DFT results

DFT-r2SCAN run on Ti₂TaN₃ [P6₃/mmc, no. 194] finished: shear modulus = 212 GPa, Young's modulus = 520 GPa
r2SCAN+rVV10 run on GeTe (germanium telluride) [R3̄m, no. 166] finished: shear modulus = 21 GPa, Young's modulus = 50 GPa [experimental value: GeTe (R3m): shear modulus 23.4 GPa (ultrasonic pulse-echo time of flight); GeTe (rhombohedral, R3m): Young's modulus 58.5 GPa (ceramic, 300 K, derived from ultrasonic sound velocities)]
DFT-r2SCAN run on Hf₄Ni₄Ga₂SbAs [I4̄, no. 82] finished: shear modulus = 86 GPa, Young's modulus = 216 GPa
DFT-r2SCAN run on LiMgGa₁₀O₁₆ [C222₁, no. 20] finished: shear modulus = 85 GPa, Young's modulus = 223 GPa